| Crystal | Symmetry | Case | Method | Remark | Result | experimental value |
|---|---|---|---|---|---|---|
| IrNiSi$_4$ | R-3m, no. 166 | - | PBEsol | - | elastic constant C33 271.2 GPa; elastic constant C44 48.95 GPa; Drude plasma energy (mean over directions) 5.012 eV; Drude plasma energy (in the basal plane) 5.146 eV; Drude plasma energy (along c) 4.733 eV; resistivity times mean free path, ρλ (mean over directions) 16.89 10⁻¹⁶ Ω m² | - |
| BaZnPt$_2$O$_6$ | Amm2, no. 38 | - | MACE-MPA-0 (machine-learned potential) | - | lowest optical phonon at the zone centre (negative if imaginary) 66.14 cm⁻¹ | - |
| Cd2Pb2SSe3 | P3m1 | - | PBEsol | - | hole mass (harmonic mean over directions) 0.647 m_e | - |
| B1 CdO | - | uniaxial strain ε = -0.8% along [001] | PET-OMat-S (machine-learned potential) | - | energy relative to the unstrained cell 0.321 meV/atom; uniaxial stress, positive in tension -0.914 GPa | - |
| K$_2$HgSiS$_3$Se | Cm, no. 8 | - | r2SCAN+D3(BJ)-ATM | - | volume 26 Å³/atom | - |
| MgHfAu$_2$ | Fm-3m, no. 225 | constrained to the MgHfPd$_2$ lattice | LAK | - | density of states within about 0.2 eV of the Fermi level 0.444 states/eV per atom; mean Fermi velocity 7.306 10⁵ m/s | - |
| In$_2$S$_3$ | R-3c, no. 167 | +0.5% equibiaxial strain in (10-10) | HSE06 | - | theoretical band gap 1.4 eV | unstrained In2S3 (beta, tetragonal, I41/amd): band gap = 2.0 eV (single crystal, optical absorption) |
| Rh$_2$AgIn | P4/mmm, no. 123 | constrained to the Rh$_2$ZnIn lattice | HSE03 | - | density of states within about 0.2 eV of the Fermi level 0.537 states/eV per atom; mean Fermi velocity 5.825 10⁵ m/s | - |
| Al$_5$N$_2$AsSb$_2$ | Cm, no. 8 | - | r²SCAN | - | density 4.290 g/cm³; mean distance to the nearest neighbour 2.113 Å; lattice constant a 12.64 Å; lattice constant b 3.705 Å; lattice constant c 9.293 Å; β of the conventional cell 121.1 ° | - |
| HfIr$_3$ | Pm-3m, no. 221 | [001], [110] shear strain component = +1.5% | MS-B86bl | - | density of states within about 0.2 eV of the Fermi level 0.661 states/eV per atom; mean Fermi velocity 5.119 10⁵ m/s; energy relative to the unstrained cell 2.461 meV/atom; shear stress 3.494 GPa | - |
| HfOSe | P4/nmm | on the lattice of HfOS | B1WC | - | theoretical band gap 1.3 eV | - |
| MgGeN$_2$ | R-3m, no. 166 | - | HSE06 | doubtful | energy of formation 0.2 eV/atom | - |